Simulation summary

Calculations on K3TaNb2O9 (space group Amm2) with HSE06@PBE yield a calculated band gap of 3.89 eV.

Calculations on the (112̄0) surface plane of CdHgZnSe₃ (space group P3m1) (film thickness 4.3 Å) with DFT-HSE06 yield a calculated band gap of 2.55 eV.

With DFT-r2SCAN, we obtain for palladium (space group Fd3̄m) a calculated band gap of 0.00 eV. Experimentally, Pd (Fm-3m) has a band gap of 0 eV (a metal, no gap).

With DFT-PBE, we obtain for BiCuSeO (space group P4/nmm) a calculated band gap of 0.28 eV. Experiment gives it a band gap of 0.8 eV (ZrSiCuAs type, indirect).

Calculations on Sn2MoWO10 (space group Pm) with r2SCAN+SOC yield a calculated band gap of 1.54 eV.

With DFT-PBEsol, we obtain for the (110) surface of PdNiSi2 (space group P4mm) (4.6 Å film) a calculated band gap of 0.00 eV.

Calculations on defect chalcopyrite CdIn2Te4 (space group I-4) with PBE0 yield a calculated band gap of 2.03 eV. In the lab, it shows a band gap of 1.15 eV (293 K, indirect, unpolarized, optical absorption).

With HSE06@PBE, we obtain for MgHgZnS₃ (space group P3m1) a calculated band gap of 1.91 eV.

With HSE06@PBE, we obtain for a nanosheet of BiInSe₃ (space group R3m) (3-layer) a calculated band gap of 0.93 eV. As measured, BiInSe3 (alloy, R-3m) has a band gap of 0.85 eV (film, optical).

Calculations on the (112̄0) surface plane of wurtzite lithium chloride (film thickness 7.9 Å) with HSE06+D3(BJ) yield a calculated band gap of 7.15 eV. Experimentally, bulk LiCl (Fm-3m) has a band gap of 9.5 eV (approximate, exciton absorption not clearly separated, optical absorption).

Calculations on the (0001) surface plane of D019 NbCo₃ (film thickness 4.1 Å) with rSCAN yield a calculated band gap of 0.00 eV.

With vdW-DF-cx, we obtain for the (100) surface of HfO2 (space group P42/nmc) (5.3 Å film) a calculated band gap of 2.61 eV. When bulk HfO2 (phase not stated) is measured, the band gap is 5.65 eV (indirect).